Calculated properties

Compound & Space group & System & Functional & Remark & Result & experiment \\
\hline
InGaS$_{2}$ & R3m, No. 160 & lattice fixed to that of InGaSe$_{2}$ & LDA & - & calculated band gap 0.34 eV & - \\
AgCrTe$_{2}$ & R3m, No. 160 & +3% (0001) biaxial strain & GGA-PBE & - & lowest optical phonon at the zone centre (negative if imaginary) 52.59 cm⁻¹ & - \\
zinc orthosilicate-II & - & +0.75% (001) biaxial strain & r²SCAN & - & lattice constant a 7.077 Å; lattice constant c 6.386 Å; density 4.628 g/cm³; mean distance to the nearest neighbour 1.734 Å; shortest distance from Si to its first shell of neighbours 1.640 Å; longest distance from Si to its first shell of neighbours 1.640 Å & unstrained Zn2SiO4 (I-42d): a = 7.007, c = 6.464 Å (diffraction structure refinement); unstrained Zn2SiO4 (willemite, R-3): density 4 g/cm³ (specific gravity) \\
TiSSe & - & 2D form, lattice fixed to that of SnSSe & HSE06 & - & calculated smallest direct gap 1.072 eV & - \\
HfTi$_{2}$NiSi$_{4}$ & Pm, No. 6 & +0.75% (100) biaxial strain & LDA & - & density of states within about 0.2 eV of the Fermi level 0.585 states/eV per atom & - \\
SnSb2Te4 & - & sheet & SevenNet-0 (machine-learned potential) & - & mean in-plane Young's modulus of the sheet 38.54 N/m & - \\
CuZrWO$_{6}$ & P4$_{2}$nm, No. 102 & +1% (110) biaxial strain & GGA-PBEsol & doubtful & energy relative to the unstrained cell 2.403 meV/atom & - \\
Pb$_{3}$S$_{2}$Se & I4/mmm, No. 139 & - & GGA-PBEsol & - & volume 26.6 Å³/atom & - \\
Li$_{2}$FeCoP$_{2}$ & P$\bar{4}$m2, No. 115 & +1% equibiaxial strain in (001), other strain components zero & GGA-PBE & - & energy relative to the unstrained cell 1.903 meV/atom; mean in-plane stress, positive in tension 2.493 GPa & - \\
wurtzite aluminium antimonide & P6$_{3}$mc, No. 186 & -1.5% (0001) biaxial strain & GGA-PBEsol & without LO-TO splitting & highest zone-center phonon 325 cm-1 & unstrained AlSb (F-43m): highest zone-centre phonon 319 cm⁻¹ (infrared reststrahlen reflectivity) \\
Cu$_{2}$PbO$_{2}$ & C2/c, No. 15 & -0.75% (010) biaxial strain & GGA-PBE & - & calculated band gap 0.66 eV & unstrained Cu2PbO2 (C2/c): band gap 1.7 eV (powder, optical measurement) \\
GaAlAsP & I2$_{1}$2$_{1}$2$_{1}$, No. 24 & - & PET-OMAD-S (machine-learned potential) & - & formation energy -0.42 eV/atom & - \\
rutile hafnium(IV) oxide & P4$_{2}$/mnm, No. 136 & - & SevenNet-l3i5+D3(BJ) (machine-learned potential) & - & volume 12.6 Å³/atom & HfO2 (P21/c): volume 11.53 Å³/atom (diffraction) \\
Al$_{2}$PAs & R3m, No. 160 & -1% (0001) biaxial strain & GFN1-xTB (tight binding) & - & energy relative to the unstrained cell 2.035 meV/atom; mean in-plane stress, positive in tension -1.545 GPa & - \\
molybdenum(IV) telluride & - & 2D form & GGA-PBE & - & ionization potential 4.88 eV & - \\
Al7As2Sb5 & R3m & - & PET-MAD-S 1.6 (machine-learned potential) & - & bulk modulus 55 GPa & - \\
SrCuMnAs$_{2}$ & I$\bar{4}$m2, No. 119 & - & LAK & - & magnetic moment 0.80 μB/atom & - \\
NiInSn & Cm, No. 8 & - & PET-OMat-S (machine-learned potential) & - & bulk modulus 79 GPa & - \\
Al3As2Sb & P3m1 & +1.5% uniaxial strain along [0001] & GGA-PBEsol & - & lowest optical phonon at the zone centre (negative if imaginary) 51.54 cm⁻¹ & - \\
LaSb$_{2}$As$_{3}$ & P$\bar{6}$m2, No. 187 & - & PET-OMAD-S (machine-learned potential) & - & formation energy -0.34 eV/atom & - \\
orthorhombic PdSn & - & +1% equibiaxial strain in (010), other strain components zero & GGA-PBEsol & - & mean distance to the nearest neighbour 2.670 Å; shortest distance from Sn to its first shell of neighbours 2.670 Å; longest distance from Sn to its first shell of neighbours 2.818 Å & - \\
Ti3W2VN6 & Amm2 & at 4 GPa & GGA-PBE & - & lattice constant a 5.330 Å; lattice constant b 2.872 Å; lattice constant c 14.91 Å; density 9.401 g/cm³; mean distance to the nearest neighbour 2.107 Å; shortest distance from N to its first shell of neighbours 2.087 Å & - \\
SnGeSi$_{2}$O$_{8}$ & P2/m, No. 10 & -2.4% (001) biaxial strain & HSE06@PBE & - & calculated smallest direct gap 4.421 eV & - \\
In$_{2}$Ga$_{2}$P$_{3}$As & Pm, No. 6 & - & HSE06@PBE & - & calculated smallest direct gap 0.956 eV & - \\
TaNbCN & P3m1 & - & WC & doubtful: it includes the strain energy of another functional's geometry & formation energy -0.81 eV/atom & - \\
PbCdSeTe & R3m & - & WC & doubtful: it includes the strain energy of another functional's geometry & formation energy -0.39 eV/atom & - \\
diantimony tritelluride & - & 2D form & GGA-PBEsol & - & electron affinity 4.14 eV & - \\
Pb$_{2}$HfTiO$_{6}$ & Pmm2, No. 25 & +0.5% (001) biaxial strain & GGA-PBE & - & energy relative to the unstrained cell 0.397 meV/atom; mean in-plane stress, positive in tension 0.908 GPa & - \\
SiO2 & P6222 & at 9 GPa & PBE+D3(BJ) & doubtful: it includes the strain energy of another functional's geometry & enthalpy relative to the P3121 structure 109.7 meV/atom & - \\
WMoS$_{4}$ & R3m, No. 160 & +1% strain applied along the [11$\bar{2}$0] axis & PBE+D3(BJ) & - & lattice constant a 3.157 Å; lattice constant c 36.00 Å; density 6.502 g/cm³; mean distance to the nearest neighbour 2.400 Å; shortest distance from S to its first shell of neighbours 2.396 Å; longest distance from S to its first shell of neighbours 2.413 Å & - \\
Pb$_{2}$Sn$_{2}$S$_{2}$TeSe & Pmm2, No. 25 & - & LAK & - & calculated band gap 0.00 eV & - \\
AuCu3-type ThSn$_{3}$ & - & -3% (001) biaxial strain & r²SCAN & - & density 9.302 g/cm³; mean distance to the nearest neighbour 3.253 Å; shortest distance from Th to its first shell of neighbours 3.253 Å; longest distance from Th to its first shell of neighbours 3.383 Å; strain normal to the (001) plane 4.596 % & unstrained ThSn3 (L12, Pm-3m): density 9.3 g/cm³ (298 K, X-ray powder diffraction) \\